Computed values

Hf3 Mn2 O8 [R-3m] | PBE | site magnetic moment (max.) 3.86 μB | saturation magnetization 0.00 T | energy by which FM order is favored over the best competing order -40 meV per magnetic atom
RbNbO3 [I4/mmm] | r2SCAN | net spin moment 0.00 μB per atom
Ba2 Bi1 O6 Y1 [C2/m] | r2SCANh | calculated minimum direct band gap 3.69 eV | crystallographic density Dx 7.06 g/cc | energy relative to competing phases -96 meV atom⁻¹
Cs3 F7 Ge1 [Pm-3m] | r2SCAN+rVV10 | crystallographic density Dx 4.57 g/cc | energy relative to competing phases 43 meV atom⁻¹ | atomisation energy per atom 4.15 eV atom⁻¹
Mg2 O6 W1 Zn1 [R3] | HSE06 | E_f -2.29 eV atom⁻¹
Mn1 P1 Pd1 [P4/nmm], double counting: fixed, kelvin: 600 | PBEsol+DMFT at 600 K with a fixed double counting | minimum of the magnetic-ion character at the VBM and at the CBM (DMFT, 0 if gapless or if the gap is set by a wide band) 0.0 %
Fe5 O12 Ti3 [P1] | r2SCAN+U | crystallographic density Dx 4.88 g/cc | energy relative to competing phases 12 meV atom⁻¹
F6 Mg1 Si1 [P312] | r2SCAN | atomic volume 10.6 A^3/atom
Bi2 Br1 I1 O2 [P4mm] | HSE06 | calculated minimum direct band gap 2.81 eV
C2 N1 Ta3 [P3m1] | r2SCAN | E_f -0.86 eV atom⁻¹
Ca1 O4 Sr3 [Pm-3m] | r2SCAN | E_f -3.00 eV atom⁻¹
B4 Ir5 Mg1 [Cmmm] | r2SCAN | atomic volume 12.5 A^3/atom
Cs1 Ni1 O2 [Cmce] | r2SCAN | crystallographic density Dx 4.94 g/cc | atomisation energy per atom 4.01 eV atom⁻¹
P1 Sc2 [R-3m] | r2SCAN | net spin moment 0.00 μB per atom
Ba1 Br6 Hf1 [P63/m] | HSE06 | calculated minimum direct band gap 4.31 eV
RbS [Immm] | r2SCAN+rVV10 | crystallographic density Dx 2.68 g/cc | energy relative to competing phases 15 meV atom⁻¹ | atomisation energy per atom 3.04 eV atom⁻¹; vs experimental value: RbS (phase not stated): density 2.79 g/cm³
F4 Mn1 Pd1 [P-421m] | r2SCAN+U | net spin moment 0.00 μB per atom
RhIrPt [P3m1] | r2SCAN | calculated VBM–CBM gap 0.00 eV
YICl [P21/m] | r2SCAN+rVV10 | crystallographic density Dx 4.26 g/cc | atomisation energy per atom 4.29 eV atom⁻¹
Cs1 Ge1 Ir2 Sb1 [I4mm] | r2SCAN | atomic volume 26.7 A^3/atom
KCr2F6 [I-4m2] | r2SCAN+U | crystallographic density Dx 3.33 g/cc
Cr1 Rh1 Ta2 [Fm-3m] | r2SCAN | E_f -0.17 eV atom⁻¹
Re1 Sc1 [Pm-3m] | r2SCAN | crystallographic density Dx 11.28 g/cc | energy relative to competing phases 516 meV atom⁻¹ | atomisation energy per atom 5.55 eV atom⁻¹ | density of states at the Fermi level 1.50 per eV per atom
Br6 Hf1 V1 [P-31m] | r2SCAN+rVV10 | atomic volume 29.8 A^3/atom
ZnMn2O4 [I41/amd] | r2SCAN+U+rVV10 | net spin moment 0.00 μB per atom
Ga1 Na2 Se4 Tl1 [I-4] | r2SCAN+rVV10 | atomic volume 28.3 A^3/atom
O2 Se1 [P42/mbc], temperature: 300 | Boltzmann equation in PET-MAD, on a structure that the potential relaxed and DFT didn't | fractional contribution of the wave-like channel to κph at T = 300 K from the BTE using a machine-learning potential (MLP) 15 % | relative contribution of four-phonon processes to the scattering of heat-carrying modes at 300 K, from the Boltzmann transport equation with a machine-learned potential 17 % | MLIP-BTE mean free path Λ50 at 50% thermal conductivity accumulation at 300 K 3.7 nm | κL along a at 300 K (MLIP, BTE) 1.21 W/m·K | MLIP-based phonon thermal conductivity in the b direction at 300 K from Boltzmann transport theory 1.21 W/m·K | c-axis κ_lat at 300 K from Boltzmann transport with a machine-learned force field 3.48 W/m·K
La1 O1 S2 Sc1 [P21/m] | r2SCAN+rVV10 | E_f -2.95 eV atom⁻¹
Np1 Ru2 Si1 [Fm-3m] | r2SCAN | compression modulus 204 GPa
Pt2C2O2Cl3 [Cm] | r2SCAN+D4 | E_f -0.63 eV atom⁻¹
GeI2 [Fd-3m], start: r²SCAN | GW (G0W0@r2SCAN) | calculated VBM–CBM gap 3.21 eV; vs experimental value: GeI2 (P-3m1): band gap 2.59 eV (optical measurement)
Fe5 O8 Rb2 [C2] | r2SCAN | crystallographic density Dx 3.87 g/cc | atomisation energy per atom 4.74 eV atom⁻¹